TiSnS3Se (space group P3m1), Te substituting for Se, 1 in 4; PBE+D3(BJ); substitution energy E_sub: 0.48 eV
rhombohedral ordered W0.25Mo0.75 (0001) (space group R-3m), 4.6 Å thick film; DFT-PBE; surface energy per unit area: 3.09 J m-2
orthorhombic ZrMoIr2Si2 (space group Pmc21); DFT-PBEsol; formation energy: -0.89 eV/atom
orthorhombic LiCr3O8 (space group Pnnm), Li-site Be, 1 of 4 replaced; DFT-r2SCAN (remark: not the ground state; doubtful); substitution energy E_sub: 0.22 eV
ferrite (iron), substitutional Zn atom, Zn doping level: 12.5%; DFT-r2SCAN; electronic DOS in a window of about ±0.4 eV centered on the Fermi energy: 0.600 states/eV per atom; spin polarisation in the vicinity of the Fermi level: -47.61 %; net spin magnetisation per cell: 17.89 μB; max. atomic spin moment ms: 2.658 μB
tetragonal Co3Ni (space group P4/mmm); MACE-MPA-0 (machine-learned potential); bulk modulus B0: 213 GPa
delta-CsPbI3 (space group Pnma), (010) surface, 7.1 Å film; DFT-PBEsol; surface energy per unit area: 0.18 J m-2
trigonal TiSn2S5Se (space group P3m1), S-site As (site 2 of 5), 1 of 20 replaced; DFT-PBEsol (remark: doubtful: the moment doesn't fit the electron count, so bands are partly filled on this k-mesh); theoretical E_LUMO − E_HOMO: 0.000 eV
orthorhombic copper disulfide (100) (space group Pnnm), 9.4 Å thick film; DFT-PBE; work function: 5.18 eV
monoclinic lanthanum oxide (space group C2/m), O-site Cl (12-fold site), -4.5% (11-20) epitaxial strain, dopant fraction 1/15; SevenNet-0 (machine-learned potential); substitution energy E_sub: 2.84 eV
CdSbO3, ultrathin sheet; DFT-PBEsol; EA: 5.90 eV
tetragonal Ca4PSbO (100) (space group I4mm), 4.5 Å thick film; DFT-PBEsol; average nearest-neighbor distance: 2.500 Å; film thickness (nucleus to nucleus): 4.211 Å; separation of the closest pair of atoms: 2.211 Å
tetragonal ordered Hf0.5Zr0.5O2 (110) (space group I41/a), 3.6 Å thick film; DFT (LDA); theoretical band gap: 3.59 eV
Co (space group Fm-3m); DFT-PBE; electronic DOS in a window of about ±0.2 eV centered on the Fermi energy: 1.183 states/eV per atom; average Fermi velocity: 3.718 10⁵ m/s; spin polarisation in the vicinity of the Fermi level: -73.49 %; max. atomic spin moment ms: 1.714 μB; vs measured: Co (cubic close-packed (fcc), nanocrystalline, Fm-3m): ordered moment 1.8 μB (film, 21.6 nm, for Co, 300 K, SQUID magnetometry)
trigonal SnSi2Ge3 (space group P3m1), Sn-site Bi, 1 of 4 replaced; DFT-PBEsol; substitution energy E_sub: 0.91 eV
hexagonal Na3Sb (space group P63/mmc), Sr substituting for Na (11-fold site), 1 in 18; DFT-PBEsol; substitution energy E_sub: -0.04 eV
triclinic LiGaMo2O8 (space group P-1), neutral O vacancy (site 6 of 8), pure-element reservoirs, 24-atom supercell; DFT-PBEsol; E_form: 4.73 eV
Cs3AlF6 (space group Fm-3m); DFT-PBE; a-axis length: 9.422 Å; vs measured: a = 9.323 Å (diffraction)
tetragonal LiFeP (100) (space group P4/nmm), 9.2 Å thick film; r2SCAN+rVV10 (remark: doubtful: it includes the strain energy of another functional's geometry); surface energy per unit area: 1.93 J m-2
cubic WAu3 (space group Fm-3m); DFT-r2SCAN; V/N: 17.0 Å3/atom
SnGeS2Se2, Ge-site Ga in a sheet, Ga doping level: 25%; DFT-r2SCAN; thickness t measured between outermost atomic centres: 3.073 Å; average bond length at the dopant site (6 nearest neighbors): 2.562 Å; relative change in area per atom: -1.294 %
rhombohedral ZnPtF6 (space group R-3), Zn-site Sb, 1 of 4 replaced; DFT-PBEsol; a-axis length: 5.080 Å; unit cell dimension c: 14.09 Å; average bond length at the dopant site (6 nearest neighbors): 2.159 Å; volumetric strain based on volume per atom: 5.789 %
ZrSiC2 (space group R3m), (11-20) surface, 6.6 Å film; DFT-PBEsol; theoretical minimum direct band gap: 0.817 eV
rutile titanium dioxide (100), 13.9 Å thick film; DFT-r2SCAN; theoretical minimum direct band gap: 2.571 eV; vs measured: bulk TiO2 (rutile, P42/mnm): smallest direct gap 3.2 eV
rhombohedral ordered In0.25Ga0.75P (space group R3m), Ga-site Hg (site 3 of 3), +3% equibiaxial strain in (0001) ∥ cubic {111}, replacing 1 in every 12; DFT-PBEsol; a-axis length: 4.036 Å; unit cell dimension c: 38.15 Å; average bond length at the dopant site (4 nearest neighbors): 2.524 Å; volumetric strain based on volume per atom: 0.392 %
HfZr2S6, ultrathin sheet; DFT-PBE; average nearest-neighbor distance: 2.559 Å; thickness t measured between outermost atomic centres: 2.899 Å; a-axis length: 6.362 Å; average bond length from Zr to its 6 closest atoms: 2.576 Å
rhombohedral Hf4CN3 (space group R-3m), N-site P (site 1 of 2), 1 of 12 replaced; r2SCAN+rVV10; electronic DOS in a window of about ±0.4 eV centered on the Fermi energy: 0.232 states/eV per atom
orthorhombic germanium monosulfide (space group Pnma), ultrathin sheet, 1 ML; rev-vdW-DF2; average nearest-neighbor distance: 2.415 Å; thickness t measured between outermost atomic centres: 2.592 Å; a-axis length: 3.672 Å; unit-cell parameter b: 4.328 Å
monoclinic NbSnS2Se2 (space group P2/m), S-site N, 1 of 8 replaced; PBE+D3(BJ); electronic DOS in a window of about ±0.4 eV centered on the Fermi energy: 0.299 states/eV per atom
hcp Al (space group P63/mmc), Cd substituting for Al, 1 in 48; DFT-PBEsol (remark: doubtful); electronic DOS in a window of about ±0.4 eV centered on the Fermi energy: 0.395 states/eV per atom
trigonal ordered In0.75Ga0.25Se (space group P3m1); PBE+D3(BJ); theoretical band gap: 0.36 eV
trigonal TaNbN (space group P31m), Ta-site Sb, Sb doping level: 11.1%; DFT (LDA); electronic DOS in a window of about ±0.4 eV centered on the Fermi energy: 0.415 states/eV per atom